Computed values

According to HSE06, monoclinic MgBePbGeAs₄ (C2) (lattice parameters set to MgBeSnPbAs₄ values) has a calculated band gap Eg of 0.58 eV. At the PET-MAD-S 1.6 (machine-learned potential) level, Y3Sc3AsTe5 (Cm) shows an E_f of -1.51 eV atom⁻¹. According to rVV10, triclinic C₂₂H₂F₁₀O₂S₃ (P-1) has an E_f of -0.53 eV atom⁻¹. At the r2SCAN+D3(BJ) level, tetragonal Al₄Bi₂SeS (I-4m2) shows a mean atomic volume of 21.9 A^3/atom. At the SevenNet-l3i5 (machine-learned potential) level, monoclinic Cu₃AuPd₆ (C2) (remark: without LO-TO splitting) shows an ω_max(Γ) of 206 cm^-1. At the PBEsol level, tetragonal ZrIr₂Pd (P4/mmm) shows a mean atomic volume of 15.3 A^3/atom. According to PET-OMat-S (machine-learned potential), Y2C3N6 (C2/m) (+1.2% biaxial strain in the (001) plane) has a mean atomic volume of 13.2 A^3/atom. At the rVV10 level, tetragonal CuFePb (P4/nmm) (lattice parameters set to CuFeSb values) shows a net spin moment of 0.72 Bohr magnetons per atom. At the PBEsol level, rock-salt InP (Fm-3m) (-1% biaxial strain in the (001) plane) shows a mean atomic volume of 20.0 A^3/atom. When unstrained InP (F-43m) is measured, the volume is 25.27 Å³/atom (diffraction). According to r2SCAN+SOC, monoclinic La₃Au₂Si₄ (C2/m) has an E_f of -0.94 eV atom⁻¹. According to r2SCAN, MgBeSnPbAs4 (C2) (C2 order) (remark: doubtful: the gap is so narrow that the bands may be inverted) has an electron effective mass of 0.20 m₀. At the r2SCAN level, Mg2CuO2Cl2 (I4/mmm) shows an E_f of -1.64 eV atom⁻¹. According to LDA, hexagonal Sc₂Co₃In (P6₃/mmc) (remark: doubtful: it includes the strain energy of another functional's geometry) has an E_f of -0.24 eV atom⁻¹. According to r2SCAN, monoclinic Hf₄Mn₂Fe₃Co₃ (C2/m) has a density of states N(E) averaged over approximately EF ± 0.4 eV of 0.664 states/eV per atom, a spin polarization around the Fermi energy of -18.69 % and a largest local spin magnetic moment μ_spin of 2.583 μB. According to MACE-MPA-0 (machine-learned potential), monoclinic SrGeSb₂O₈ (C2/m) has an E_f of -1.75 eV atom⁻¹. According to PET-OMAD-S (machine-learned potential), tetragonal ordered AlAs₀.₇₅Sb₀.₂₅ (P-4m2) (remark: without LO-TO splitting) has an ω_max(Γ) of 368 cm^-1.